First-principles data

Crystal	Symmetry	System	Functional	Theoretical band gap [eV]	experiment
Al2SrO4	C2, monoclinic	+1.5% isotropic strain within the (010) plane	PBEsol	4.06	unstrained Al2SrO4 (P21): optical gap 6.5 eV (onset of fundamental absorption in VUV spectra)